Computed values

At the r2SCAN level, TiVRh6 (Fm-3m) shows a shear modulus of 157.6 GPa and a Young's modulus of 395 GPa. At the r2SCAN level, Mo3SiO8 (P3m1) shows a shear modulus of 161 GPa and a Young's modulus of 395 GPa. According to r2SCAN, VPt2Zn (I4/mmm) has a shear modulus of 84 GPa and a Young's modulus of 221 GPa. When TaV2 (Fd-3m) is measured, the shear modulus is 47.8 GPa (10 K, resonant ultrasound spectroscopy). When TaV2 (alloy, Im-3m) is measured, the Young's modulus is 143.8 GPa (295 K, resonant ultrasound spectroscopy). At the r2SCAN level, TaV2 (P63/mmc) shows a shear modulus of 61.7 GPa and a Young's modulus of 169 GPa. According to r2SCAN, Lu7Ru2Te2 (Imm2) (no spin) has a shear modulus of 36.9 GPa and a Young's modulus of 95 GPa. At the r2SCAN level, Hf3PbC2 (P63/mmc) shows a shear modulus of 105 GPa and a Young's modulus of 259 GPa. At the r2SCAN level, ThMnAsN (P4/nmm) shows a shear modulus of 47.1 GPa and a Young's modulus of 118 GPa. At the r2SCAN+rVV10 level, Cs2PbF6 (P-3m1) shows a shear modulus of 14 GPa and a Young's modulus of 36 GPa. At the r2SCAN level, LiPd6B (R-3) shows a shear modulus of 39 GPa and a Young's modulus of 108 GPa. Experiment gives CaMgSi2O6 (C2/c) a shear modulus of 67 GPa (pyroxene, 300 K) and a Young's modulus of 165 GPa (diopside, polycrystal, quasi-isotropic average). According to r2SCAN, clinopyroxene calcium magnesium metasilicate has a shear modulus of 74 GPa and a Young's modulus of 182 GPa. At the r2SCAN+U level, CaGa2O4 (calcium gallate) (Fd-3m) shows a shear modulus of 41.8 GPa and a Young's modulus of 116 GPa. According to PBE, BeP2N4 (beryllium phosphorus nitride) (I-42d) has a shear modulus of 168 GPa and a Young's modulus of 409 GPa. At the r2SCAN+rVV10 level, TlAl2AsO6 (P312) shows a shear modulus of 38 GPa and a Young's modulus of 100 GPa. At the r2SCAN level, HfOsP (P-62m) shows a shear modulus of 76 GPa and a Young's modulus of 207 GPa. According to r2SCAN, KLiS (P4/nmm) has a shear modulus of 19.1 GPa and a Young's modulus of 47 GPa. At the r2SCAN level, Ti2Nb3Re2Cu (P4/mmm) shows a shear modulus of 83.7 GPa and a Young's modulus of 220 GPa. At the r2SCAN level, Li3Nd2ErSe2S4 (P-3m1) shows a shear modulus of 26 GPa and a Young's modulus of 65 GPa. At the r2SCAN+rVV10 level, Si2B11O10S7 (P-3) shows a shear modulus of 28 GPa and a Young's modulus of 70 GPa. At the r2SCAN level, GeN2H2 (Fdd2) shows a shear modulus of 26 GPa and a Young's modulus of 62 GPa. At the PBE level, zircon-type scandium arsenate shows a shear modulus of 67.1 GPa and a Young's modulus of 173 GPa. At the r2SCAN level, MgCN2 (magnesium cyanamide) (P63/mmc) shows a shear modulus of 30 GPa and a Young's modulus of 83 GPa. According to r2SCAN, NiP3 (nickel triphosphide) (Im-3) has a shear modulus of 84.3 GPa and a Young's modulus of 207 GPa. At the r2SCAN level, LaPdAs (P63/mmc) shows a shear modulus of 42 GPa and a Young's modulus of 111 GPa. At the r2SCAN+rVV10 level, Rb3LuBr6 (P21/c) shows a shear modulus of 5 GPa and a Young's modulus of 14 GPa.